DFT results

Crystal  Space group  System  Method  Remark  Ionization potential [eV]  measured
orthorhombic Sb2Se3  Pnma  two-dimensional crystal, 1L  rev-vdW-DF2  -  5.4  Sb2Se3 (orthorhombic, Pbnm setting, Pnma): ionisation energy = 5.13 eV ((100) face, XPS valence band edge and secondary electron cut-off)
Hg2SeTe  R3m  (11-20) surface, 4.6 Å film  PBE  -  5.2  -
ZnSb2O6  P42/mnm  (100) slab, film thickness 4.7 Å  rev-vdW-DF2  -  8.1  -
GeS  -  sheet  rSCAN  doubtful: it relaxed to a cell whose proportions differ from the given one's by over 8%  5.4  -
Mo2TeS3  Cm  sheet, 1 layer  PBE+D3(BJ)  doubtful  5.0  -
In3NAs2  Imm2  (100) surface, 6.0 Å film  WC  -  5.0  -
HfO2  P42/nmc  (100) surface, 7.2 Å film  WC  -  5.8  -
BiSbTe3  -  two-dimensional crystal  PBE  -  5.2  -
GeSb2Te4  R3m  two-dimensional crystal, 1L  r2SCAN+rVV10  doubtful  4.7  -
In2GaAs3  Imm2  (100) surface, 8.4 Å film  PBE+D3  -  4.9  -
Al2GaNP2  P3m1  (11-20) slab, film thickness 7.3 Å  PBEsol  -  5.6  -
NaBiS2  R-3m  (11-20) slab, film thickness 8.0 Å  WC  -  4.8  -
In5GaN6  P31m  (10-10) slab, film thickness 10.4 Å  HSE06  -  5.7  -
ordered Sc0.6Al0.4N  Immm  (010) slab, film thickness 8.9 Å  PBE  -  3.9  -
LaSi2NbO8  I-4m2  (100) surface, 3.5 Å film  HSE06@PBE  -  7.9  -
beta-cristobalite SiO2  I-42d  (110) slab, film thickness 12.5 Å  revPBE+D3(BJ)  -  8.1  SiO2 (amorphous): ionisation energy = 9.4 eV